Calculated properties

When a freestanding sheet of ScNbSe₂Te₂ is calculated with DFT-PBE, the heat of formation is -0.87 eV per atom.
As measured, GaP (P63mc) has a band gap of 2.19 eV (nanostructure, film, 10 K, photoluminescence excitation). We ran DFT-PBE on hexagonal gallium monophosphide and found that its calculated smallest direct gap is 1.391 eV.
We ran PBE+SOC on Pd₂SeTe (space group P6̄m2) (+2% biaxial strain in the (0001) plane, other dimensions held) and found that its density of states within about 0.2 eV of the Fermi energy is 0.590 states/eV per atom.
When Ti₄MoAl₃ (space group Cm) (-1% biaxial strain in the (100) plane) is calculated with DFT-r2SCAN, the distance from titanium to the furthest atom in its first coordination sphere is 2.993 Å and the strain component in the direction normal to (100) is 0.989 %.